Computed values

Within PBEsol, rhombohedral InAlS3 (indium aluminum sulfide) (R3c) (remark: without LO-TO splitting) is found to have a top optical phonon of 366 cm-1.
tetragonal Mo-Pt-Al compound MoPtAl2 (P4/mmm) was studied in PET-MAD-S 1.6 (machine-learned potential) (remark: without LO-TO splitting), where its top optical phonon equals 376 cm-1.
Within PBEsol, monoclinic Mg2ZnC3N6 (C2/m) (remark: without LO-TO splitting) is found to have a top optical phonon of 2096 cm-1.
ZrTiHf2O8 (Immm) was studied in PBEsol (remark: without LO-TO splitting), where its top optical phonon equals 788 cm-1.
GdPd2In (Fm-3m) was studied in BEEF-vdW (remark: without LO-TO splitting), where its top optical phonon equals 128 cm-1.
Within PET-MAD-S 1.6 (machine-learned potential), orthorhombic Ca-La-Ir-Cu compound CaLaIrCu (Amm2) (remark: without LO-TO splitting) is found to have a top optical phonon of 183 cm-1.
Within PBEsol, rhombohedral Cu-Zn compound Cu2Zn3 (R-3m) (remark: without LO-TO splitting) is found to have a top optical phonon of 207 cm-1.
Within HSE06+D3, rhombohedral AsAt3 (R-3) (at a pressure of 1.5 GPa) (remark: without LO-TO splitting) is found to have a top optical phonon of 190 cm-1.
trigonal LaZrPd2Sb2 (lanthanum zirconium palladium antimonide) (P-3m1) was studied in r²SCAN (remark: without LO-TO splitting), where its top optical phonon equals 174 cm-1.
As measured, unstrained ZnS (F-43m) has a highest zone-centre phonon of 277 cm⁻¹ (Raman scattering at room temperature). Within PBEsol, sphalerite (ZnS) (sheared by +6.75% between the [110] and [001] axes) (remark: without LO-TO splitting) is found to have a top optical phonon of 284 cm-1.
AlB2-type ZrB2 (-1.6% [1-100] uniaxial strain) was studied in HSE06 (remark: without LO-TO splitting), where its top optical phonon equals 852 cm-1.
As measured, unstrained Si (diamond, Fd-3m) has a highest zone-centre phonon of 521 cm⁻¹ (Raman scattering). cubic Si (Ia-3) (ε = +3% along [001], all other strain components zero) was studied in PBEsol (remark: doubtful: differences from other cells or methods may come from unequal k-meshes, smearings or other settings; without LO-TO splitting), where its top optical phonon equals 442 cm-1.
tetragonal Ca-Co-Sn compound CaCoSn (P4/nmm) was studied in HSE06 (remark: without LO-TO splitting), where its top optical phonon equals 200 cm-1.
Within HSE06, MgCdZn2 (I4/mmm) (remark: without LO-TO splitting) is found to have a top optical phonon of 218 cm-1.
Within PET-OMat-S (machine-learned potential), trigonal CdZn2S3 (cadmium zinc sulfide) (P3m1) (at a pressure of 1.5 GPa) (remark: without LO-TO splitting) is found to have a top optical phonon of 334 cm-1.
Within PET-OMat-S (machine-learned potential), cubic Hf-Ti-Mo-Pd compound HfTiMoPd (F-43m) (remark: without LO-TO splitting) is found to have a top optical phonon of 212 cm-1.
Within r²SCAN, Ca5Se4Te (I4/m) (-3% biaxial strain in the (001) plane, other dimensions held) (remark: without LO-TO splitting) is found to have a top optical phonon of 243 cm-1.
Within PET-MAD-S 1.6 (machine-learned potential), RbIF2 (P63/mmc) (on the lattice of CsIF2) (remark: without LO-TO splitting) is found to have a top optical phonon of 474 cm-1.
tetragonal Ba3PtO4 (barium platinum oxide) (I4/mmm) was studied in HSE06 (remark: without LO-TO splitting), where its top optical phonon equals 640 cm-1.
Within PBEsol, tetragonal Y2MoO6 (yttrium molybdenum oxide) (I-42m) (remark: without LO-TO splitting) is found to have a top optical phonon of 950 cm-1.
Within r²SCAN, TiRuRhAl (F-43m) (remark: without LO-TO splitting) is found to have a top optical phonon of 324 cm-1.
Within PBEsol, CrGe (P213) (+1.5% biaxial strain in the (001) plane) (remark: without LO-TO splitting) is found to have a top optical phonon of 327 cm-1.
rhombohedral ordered Mg0.4Cd0.6S0.6Se0.4 (R3m) ((0001) in-plane biaxial strain of -3%) was studied in PET-MAD-S 1.6+D3(BJ) (machine-learned potential) (remark: without LO-TO splitting), where its top optical phonon equals 389 cm-1.
rhombohedral TiTeHI (R3m) was studied in rVV10 (remark: without LO-TO splitting), where its top optical phonon equals 838 cm-1.
tetragonal Ti-Mo-Ru compound Ti2Mo2Ru (I4/mmm) was studied in PBEsol (remark: without LO-TO splitting), where its top optical phonon equals 336 cm-1.
rhombohedral Ba-Zn compound Ba2Zn3 (R-3m) was studied in MACE-MPA-0 (machine-learned potential) (remark: without LO-TO splitting), where its top optical phonon equals 113 cm-1.
Within r²SCAN, SrCaMgPAs (Cmc21) (at 1.5 GPa) (remark: without LO-TO splitting) is found to have a top optical phonon of 351 cm-1.
Within PBEsol, tetragonal Pt-Ag-Cu compound PtAg2Cu4 (I4/mmm) (remark: without LO-TO splitting) is found to have a top optical phonon of 253 cm-1.
tetragonal Cr-Au compound CrAu5 (P4/mmm) was studied in PBEsol (remark: not the ground state; without LO-TO splitting), where its top optical phonon equals 221 cm-1.
hexagonal Ti2S (titanium sulfide) (P63/mmc) was studied in optB88-vdW (remark: without LO-TO splitting), where its top optical phonon equals 351 cm-1.
When WS2 (P63/mmc) is measured, the highest zone-centre phonon is 438.3 cm⁻¹ (powder, 300 K, infrared reflectance). 3R-WS2 (R3m) was studied in r²SCAN+D3(BJ) (remark: without LO-TO splitting), where its top optical phonon equals 439 cm-1.
HgZnSi2P4 (I-4) was studied in PBEsol (remark: without LO-TO splitting), where its top optical phonon equals 488 cm-1.